DFT results

With PBEsol, we obtain for rock-salt ClK in Fm-3m, cubic a lattice parameter a of 6.249 angstrom, a D_calc of 2.030 g cm⁻³ and a nearest-neighbor distance averaged over all atoms of 3.124 angstrom. As measured, ClK (Fm-3m) has a = 6.293 Å (sylvite) and a density of 1.98 g/cm³ (sylvine).
Calculations on WMoCo6 in P-6m2 (+1% uniaxial strain along [0001]) with PBE yield a lattice parameter a of 5.091 angstrom, a c-axis length of 4.128 angstrom, a D_calc of 11.35 g cm⁻³, a nearest-neighbor distance averaged over all atoms of 2.494 angstrom, a shortest bond length from Mo to its first coordination sphere of 2.546 angstrom and a longest Mo–X distance (X = first-shell neighbor) of 2.555 angstrom.
With r2SCAN, we obtain for HPZn2 in P-6m2, hexagonal (under 6 GPa pressure) a lattice parameter a of 3.887 angstrom, a c-axis length of 4.560 angstrom, a D_calc of 4.529 g cm⁻³ and a nearest-neighbor distance averaged over all atoms of 2.244 angstrom.
Calculations on pyrite-type MgTe2 in Pa-3, cubic ((111) biaxial strain, ε = +1.5%) with PBEsol yield a lattice parameter a of 7.044 angstrom, a D_calc of 5.314 g cm⁻³, a nearest-neighbor distance averaged over all atoms of 2.830 angstrom, a shortest bond length from Mg to its first coordination sphere of 2.940 angstrom, a longest Mg–X distance (X = first-shell neighbor) of 2.965 angstrom and a strain component in the direction normal to (111) of -1.108 %. As measured, unstrained MgTe2 (Pa-3) has a = 7.025 Å (diffraction).
Calculations on MoO6W in Imma, orthorhombic ((100) biaxial strain, ε = -0.5%) with r2SCAN yield a lattice parameter a of 7.491 angstrom, a b-axis lattice constant of 7.450 angstrom, a c-axis length of 7.999 angstrom, a D_calc of 5.591 g cm⁻³, a nearest-neighbor distance averaged over all atoms of 1.810 angstrom and a shortest bond length from Mo to its first coordination sphere of 1.720 angstrom.
Calculations on YInGa4Al2N8 in Cm with PBE yield a lattice parameter a of 13.14 angstrom, a b-axis lattice constant of 6.640 angstrom, a c-axis length of 4.649 angstrom, a D_calc of 5.310 g cm⁻³, a nearest-neighbor distance averaged over all atoms of 1.968 angstrom and a lattice parameter β (conventional cell) of 90.11 deg.
With PBEsol, we obtain for CoNiSi2 in P2_1, monoclinic (uniaxial [100] strain of -2.4%) a lattice parameter a of 4.308 angstrom, a b-axis lattice constant of 4.453 angstrom, a c-axis length of 4.460 angstrom, a D_calc of 6.746 g cm⁻³, a nearest-neighbor distance averaged over all atoms of 2.304 angstrom and a shortest bond length from Ni to its first coordination sphere of 2.307 angstrom.
With r2SCAN+D3(BJ), we obtain for NbPtTe4 in P2/m, monoclinic (under 3 GPa pressure) a lattice parameter a of 5.742 angstrom, a b-axis lattice constant of 3.821 angstrom, a c-axis length of 6.929 angstrom, a D_calc of 8.721 g cm⁻³, a nearest-neighbor distance averaged over all atoms of 2.712 angstrom and a shortest bond length from Te to its first coordination sphere of 2.668 angstrom.
With r2SCAN, we obtain for Ge2Si3Sn in P3m1, trigonal a lattice parameter a of 4.032 angstrom, a c-axis length of 9.888 angstrom, a D_calc of 4.153 g cm⁻³, a nearest-neighbor distance averaged over all atoms of 2.410 angstrom, a shortest bond length from Si to its first coordination sphere of 2.338 angstrom and a longest Si–X distance (X = first-shell neighbor) of 2.523 angstrom.
With PBEsol, we obtain for Ca2GaSn in Amm2, orthorhombic a lattice parameter a of 4.313 angstrom, a b-axis lattice constant of 4.533 angstrom, a c-axis length of 11.27 angstrom, a D_calc of 4.048 g cm⁻³ and a nearest-neighbor distance averaged over all atoms of 2.968 angstrom.
With PBE, we obtain for CrMoSn4 in P6_222, hexagonal a lattice parameter a of 5.507 angstrom and a c-axis length of 14.11 angstrom.
Calculations on Al3GaIn2N6 in Cm, monoclinic ((001) biaxial strain, ε = -2.25%) with PBEsol yield a lattice parameter a of 11.76 angstrom, a b-axis lattice constant of 3.172 angstrom, a c-axis length of 7.845 angstrom, a D_calc of 5.442 g cm⁻³, a nearest-neighbor distance averaged over all atoms of 1.926 angstrom and a shortest bond length from N to its first coordination sphere of 1.858 angstrom.
With PBE, we obtain for AsCuH2O4 in Pna2_1, orthorhombic (uniaxial [010] strain of -1%) a lattice parameter a of 7.175 angstrom, a b-axis lattice constant of 8.106 angstrom, a c-axis length of 7.109 angstrom, a D_calc of 3.285 g cm⁻³, a nearest-neighbor distance averaged over all atoms of 1.377 angstrom and a shortest bond length from O to its first coordination sphere of 1.003 angstrom.
With PBE, we obtain for Ca2Mn5Co12 in R-3m a lattice parameter a of 8.298 angstrom and a c-axis length of 12.14 angstrom.
Calculations on kochkarite (Bi4PbTe7) ((0001) biaxial strain, ε = +1.5%) with PBE+D3(BJ) yield a lattice parameter a of 4.475 angstrom, a c-axis length of 23.43 angstrom, a D_calc of 7.913 g cm⁻³, a nearest-neighbor distance averaged over all atoms of 3.130 angstrom, a shortest bond length from Bi to its first coordination sphere of 3.079 angstrom and a longest Bi–X distance (X = first-shell neighbor) of 3.257 angstrom. Experimentally, unstrained Bi4PbTe7 (P-3m1) has a = 4.423, c = 23.879 Å (powder, X-ray diffraction). Experimentally, unstrained Bi4PbTe7 (trigonal, P-3m1) has a density of 7.91 g/cm³ (X-ray density).
Calculations on calcite-type NNaO3 ((11-20) biaxial strain, ε = -1.5%) with PBE yield a lattice parameter a of 5.118 angstrom, a c-axis length of 16.78 angstrom, a D_calc of 2.197 g cm⁻³, a nearest-neighbor distance averaged over all atoms of 1.494 angstrom, a shortest bond length from N to its first coordination sphere of 1.267 angstrom and a longest N–X distance (X = first-shell neighbor) of 1.267 angstrom. As measured, unstrained NNaO3 (soda niter (calcite type), R-3c) has a = 5.07, c = 16.829 Å (298 K, X-ray diffraction). As measured, unstrained NNaO3 (trigonal, R-3c) has a density of 2.26 g/cm³ (single crystal).